DFT results

Calculations on perovskite gadolinium scandium oxide (-0.8% uniaxial strain along [010]) with PBEsol yield an atomic volume of 12.3 Å^3/atom. In the lab, unstrained GdScO3 (Pnma) shows a volume of 12.47 Å³/atom (diffraction).

Calculations on tetragonal ordered Hf0.5Ti0.5O2 (P4/mmm, no. 123) with r²SCAN yield a computed minimum vertical band gap of 1.764 eV.

Calculations on epsilon-FeSi-type nickel monosilicide with PBEsol yield a compression modulus of 201 GPa. Experiment gives it a bulk modulus of 161 GPa (powder, diamond anvil cell XRD at room temperature).

With LDA, we obtain for cubic Rb3Bi (+0.75% uniaxial strain along [111]) an atomic volume of 41.3 Å^3/atom.

With PET-OMAD-S (machine-learned potential), we obtain for monoclinic ordered Si0.5Ge0.5 (Cc, no. 9) an atomic volume of 21.2 Å^3/atom.

With rev-vdW-DF2, we obtain for trigonal InBNP (P3m1, no. 156) an atomic volume of 13.8 Å^3/atom.

Calculations on In2GaAlN4 (P3m1) with PET-MAD-S 1.6 (machine-learned potential) yield a shear modulus (VRH average) of 76.77 GPa, a Young's modulus E in the Hill approximation of 199.3 GPa, an elastic modulus C11 of 270.8 GPa, an elastic modulus C12 of 113.2 GPa, an elastic modulus C13 of 96.91 GPa and an elastic modulus C33 of 328.8 GPa.

With SevenNet-l3i5 (machine-learned potential), we obtain for MoCr3 (Cmmm) (+3% uniaxial strain along [010]) an E_strain of 6.225 meV per atom and an applied uniaxial stress (σ > 0 for tension) of 5.362 GPa.

With PBE+D3(BJ), we obtain for trigonal Sn2Pt2S7Se (P3m1, no. 156) a lattice parameter a of 3.634 Å, a lattice constant c of 21.38 Å, a mass density of 6.322 g/cm³, a mean nearest-neighbour distance of 2.498 Å, a shortest Sn–neighbor distance in the first coordination shell of 2.573 Å and a largest Sn–ligand distance in the first coordination shell of 2.672 Å.

With LDA, we obtain for a 2D sheet of bismuthyl iodide (+1% uniaxial strain along a shortest lattice vector) a mean nearest-neighbour distance of 2.653 Å, a thickness d from the bottommost to the topmost atom of 6.030 Å, a shortest I–neighbor distance in the first coordination shell of 3.324 Å, a largest I–ligand distance in the first coordination shell of 4.233 Å and an in-plane transverse strain of -0.343 %.

With PET-OMat-S+D3(BJ) (machine-learned potential), we obtain for tetragonal ZrSi5N8 (I-4, no. 82) an elastic modulus C11 of 36.27 GPa, an elastic modulus C12 of 491.2 GPa, an elastic modulus C13 of 180.3 GPa, an elastic modulus C33 of 247.3 GPa and an elastic modulus C44 of 114.8 GPa.

With LDA, we obtain for orthorhombic GaAlNP (Pmm2, no. 25) (+2% biaxial strain in the (001) plane) an atomic volume of 15.1 Å^3/atom.